Calculated properties

DFT (r2SCAN) predicts that Si: the Si(001) surface with 1 N, 3 P and 2 H added, and 3 Si removed, structure 87fc09 has an E − E_initial of -0.43 eV.

r2SCAN+rVV10 gives Be3SrO4 (P-62c) an average volume per atom of 10.1 A^3/atom. In the lab, it shows a volume of 10.21 Å³/atom (diffraction).

VASP (PBEsol) predicts that CuGaSe2 with 10% CuInSe2, doped with 10^15.7 cm⁻³ Zn, grown at 550 °C with anion share 1 and copper share 0.5 and 10^0 bar of hydrogen, annealed at 350 °C has a thermodynamic supersaturation of -0.979 eV.

r2SCAN+rVV10 gives the (010) SiSeS surface (I212121) a surface energy per unit area of 0.80 J/m2.

DFT (r2SCAN) predicts that the (21-30) PtLi2 surface (P6/mmm) has a surface energy per unit area of 0.89 J/m2.

DFT (LDA) gives FeCo2Ge (Fm-3m) a theoretical density of 9.42 g/cm3 and a DOS(E_F) of 1.47 per eV per atom.

r2SCAN+rVV10 predicts that Ba3O4I2 (C2/c) has a theoretical density of 5.35 g/cm3, a decomposition energy (negative if stable) of 273 meV atom⁻¹ and a cohesion energy of 4.40 eV atom⁻¹.

DFT (PBE) gives the (0001) Cu2Ba surface (P6/mmm) a surface energy per unit area of 0.70 J/m2.

Our DFT code (PBE) gives NbC on nitride planes Al·Al·Al·Al·Al·Al·Al·Al·Al·Al·Al on GaN at −0.5% strain, In in channel plane 4 (remark: planes in order from the GaN) a n_s of 19.4 10¹²/cm², an averaged barrier height φ_avg of 2.02 eV, a minimum nitride-plane buckling of 0.58 angstrom, a depth of the channel electron gas of 7.99 angstrom and a subband spacing of 1.03 eV.

PET-MAD, on structures that it relaxed and DFT didn't gives the (100) surface of Mn3InC (Pm-3m) (remark: on the Mn2C side of (100), with the saddle 0.56 eV below the gas) an E_a(H2(g) dissociative adsorption, MLIP//MLIP) of 0.00 eV.

VASP (PBEsol with hybrid band edges) predicts that BP with 40% BAs, doped with 10^18.5 cm⁻³ Be, grown at 900 °C with anion share 0.4 and 10^−3 bar of hydrogen, annealed at 575 °C has a log10 p (cm^-3) of 18.27 and a thermodynamic supersaturation of -0.129 eV.

DFT (r2SCAN) gives beta-MoAg2O4 a formation energy from the elements of -1.31 eV atom⁻¹. When MoAg2O4 (Fd-3m) is measured, the formation enthalpy is -840.6 kJ/mol (298.15 K).

DFT (r2SCAN) predicts that Os2EuSi2 (I4/mmm) has a computed band gap of 0.00 eV.

DFT (r2SCAN) gives MgZr2As3 (Immm) a magnetization M of 0.00 μB/atom.

Our DFT code (r2SCAN, Freysoldt) gives four-coordinate F adjacent to Si in ZrO2 (Δμ(O) = −1 eV) (remark: Fermi level 2 eV below the conduction edge) a formation energy of the defect of 2.32 eV.

HSE06+D3 gives GaZnAsI (P63/mmc) a computed lowest direct bandgap of 1.73 eV, a theoretical density of 5.31 g/cm3 and a decomposition energy (negative if stable) of 95 meV atom⁻¹.

DFT (r2SCAN) gives ReWAlO8 (P21/m) an average volume per atom of 14.5 A^3/atom.

RPBE predicts that the (10-12) SnPt2Sc surface (P63/mmc) has an E_ads(C) from RPBE of 2.77 eV, a RPBE E_ad(CH3) of 0.72 eV and a relative adsorption energy E_ad(C) − E_ad(CH3) at the RPBE level of 2.04 eV.

B3LYP-D3(BJ) saddle energies with OrbMol vibrations in transition-state theory and a hole-coating simulation gives Me2BCl at 300 °C a log10 of the exposure required to coat the hole, in Pa·s of 1.69.

r2SCAN+D4 predicts that RhOF (Pmmn) has a computed band gap of 0.55 eV.

Our DFT code (PBEsol) gives SiO2: α-quartz with 3 C and 1 H added, and 3 Si removed, in charge state +1, structure c3f0bb an E − E_initial of -10.40 eV.

DFT (PBE) gives the (210) GaPt2 surface (Fm-3m) (alternative termination) a surface energy per unit area of 1.54 J/m2.

DFT (r2SCAN) predicts that ScIn(PO4)2 (I-4m2) has a theoretical density of 4.50 g/cm3, a decomposition energy (negative if stable) of 17 meV atom⁻¹ and a cohesion energy of 5.68 eV atom⁻¹.

r2SCAN+rVV10 gives PtCsGe2Sb (I4mm) a formation energy from the elements of -0.29 eV atom⁻¹.

DFT (r2SCAN) predicts that Zn4Cu2Ir2La3 (Immm) has a theoretical density of 9.19 g/cm3, a decomposition energy (negative if stable) of 47 meV atom⁻¹, a cohesion energy of 4.07 eV atom⁻¹ and a DOS(E_F) of 0.46 per eV per atom.

GW (G₀W₀@r2SCAN) gives GaInZnO4 (R3m) a computed band gap of 3.48 eV. Experiment gives GaInZnO4 (R-3m) a band gap of 3.27 eV (powder, optical gap).

r2SCAN+rVV10 predicts that ReLi5O6 (C2/m) has an average volume per atom of 8.4 A^3/atom. In experiments on it, the volume is 8.70 Å³/atom (diffraction).

DFT (r2SCAN) gives Ag2SeO4 (Fddd) an average volume per atom of 14.7 A^3/atom. In the lab, Ag2SeO4 (Fddd) shows a volume of 14.60 Å³/atom (diffraction).

Our DFT code (rVV10) gives LAU-type SiO2 with 0 CH2 bridges an elastic stiffness under uniform volumetric strain of 37.7 GPa, a static dielectric constant ε_s of 3.37 and a H2O binding energy of 35.0 kJ/mol.

DFT (PBE) predicts that Be2Re (Fd-3m) has a formation energy from the elements of -0.36 eV atom⁻¹.

DFT (r2SCAN) predicts that Cu5Ga (C2/m) has a magnetization M of 0.00 μB/atom.

r2SCAN+rVV10 predicts that PtLaP (I41md) has a computed band gap of 0.00 eV.